Formula; Symmetry; System; Method; Remark; Result; experiment
InSe3; P1; -; a fit to the RPA's screening (on r2SCAN's bands); -; screening parameter μ 1.14 Å⁻¹; -
pekovite (SrSi2B2O8); -; temperature: 300; Boltzmann equation in PET-MAD, on a structure that the potential relaxed and DFT didn't; -; "lattice thermal conductivity (LTC) along the highest-LTC direction, MLFF-based BTE, 300 K 5.55 W/m-K; lowest directional lattice thermal conductivity at 300 K from the Boltzmann transport equation with a machine-learning interatomic potential 3.49 W/m-K; lattice thermal conductivity anisotropy ratio κ_max/κ_min at 300 K (BTE, machine-learned potential) 1.59; average phonon broadening relative to mode frequency at 300 K from the BTE with a machine-learning force field 1.35 %; relative weight of the Wigner coherence term in κ_lat at 300 K (BTE with an ML interatomic potential) 12.52 %; 4ph share of the total scattering rate of heat-carrying phonons at 300 K (phonon BTE with an ML potential) 10.1 %"; -
SrMnSe2O6; P21/c; -; r2SCAN+U; -; K0 35 GPa; -
Ga5Mg2; I4/mmm; -; anisotropic Eliashberg theory in r2SCAN; -; r2SCAN superconducting critical temperature from the anisotropic Eliashberg equations 0.1 K; -
Zn4O3Se; I-42m; -; PBEsol, with the gap widened to HSE06's; -; "high-frequency dielectric constant with the band gap corrected to the HSE06 value 5.2; total (electronic + ionic) dielectric constant with the gap shifted to that of HSE06 11.0"; -
CuZrMg2; P4/nmm; -; DFT (r2SCAN); -; K0 60 GPa; -
ordered Bi2Te2.5S0.5; Cm; -; DFT (r2SCAN); -; high-frequency relative permittivity 21.11; -
SnHfO4; Cmmm; -; r2SCAN+rVV10; -; "ρ 8.15 g/cc; formation energy ΔEcp relative to the most competing phases 33 meV atom⁻¹; cohesive energy 6.47 eV atom⁻¹"; -
rhombohedral Al4C3; -; -; r2SCAN+rVV10; -; cell volume per atom 11.4 Å3/atom; volume 11.42 Å³/atom (diffraction)
ScHf3; P63/mmc; -; DFT (r2SCAN); -; "ρ 10.65 g/cc; formation energy ΔEcp relative to the most competing phases 11 meV atom⁻¹; cohesive energy 5.77 eV atom⁻¹; Fermi-level density of states 0.62 per eV per atom"; -
MgGeAs2; I-42d; wavelength: 940, thickness: 600, diameter: 5, bias: 1.2, gap: HSE06, bands: hse06, shift: -0.18; a photodiode's simulation (drift-diffusion from r2SCAN and HSE06, with an input set by hand); with an input set by hand; "photodiode 3 dB bandwidth 78.28 GHz; quantum efficiency under 940 nm illumination 19 %; η × f_3dB 14.94 GHz; saturation photocurrent density 26478.3 A/cm²"; -
RbSmSe4; P4/nbm; (001) surface; r2SCAN+rVV10; 4f levels left out; ionization energy 1.21 eV; -
orthorhombic MnGdO3; -; -; r2SCAN+U; -; "shear modulus μ 75 GPa; modulus of elasticity 196 GPa"; -
K3SbO4; P2/c; -; r2SCANh; -; cell volume per atom 16.1 Å3/atom; -
LiBeAs; P4/nmm; -; r2SCAN with the gap of HSE06, with independent particles; -; largest principal refractive index at 1310 nm 2.99; -
MgZnSi2Sb4; I-4; -; hybrid DFT (HSE06); -; formation energy per atom -0.07 eV atom⁻¹; -